Within DFT-PBEsol, Fe6Al2C [Fm-3m] is found to have a volume per atom of 10.7 Å³ per atom.
Within DFT (r2SCAN), RuSi3 [P-1] is found to have a volume per atom of 16.1 Å³ per atom.
Within DFT (r2SCAN), Sn2C [P-6m2] (NSP calculation) is found to have a volume per atom of 28.4 Å³ per atom.
LiMo2O4 [Cc] was studied in r²SCAN+U, where its volume per atom equals 11.9 Å³ per atom.
(H3O)Fe2O(AsF5)(AsF6)3F2 [C2/m] was studied in r²SCAN+U+rVV10, where its volume per atom equals 13.4 Å³ per atom.
When NbC (Fm-3m) is measured, the volume is 11.16 Å³/atom (diffraction). NbC [P63/mmc] (NSP calculation) was studied in DFT (r2SCAN), where its volume per atom equals 11.2 Å³ per atom.
Within DFT (r2SCAN), Sr3YSb3 [R3] (NSP calculation) is found to have a volume per atom of 33.6 Å³ per atom.
AuVCl6 [P-1] was studied in r²SCAN+U+rVV10, where its volume per atom equals 27.2 Å³ per atom.